DFT results

Q: What does HSE06@PBE give for an ultrathin sheet of ordered GaSe0.5S0.5 [R3m] (3 layers thick)?
A: The calculated band gap is 1.99 eV.

Task: estimate the HSE06 result for a zinc-blende AlP(110) slab [F-43m] (5.8 Å thin film).
Answer: calculated band gap 1.09 eV
In the lab, bulk AlP (F-43m) shows a band gap of 2.45 eV (300 K, indirect absorption edge).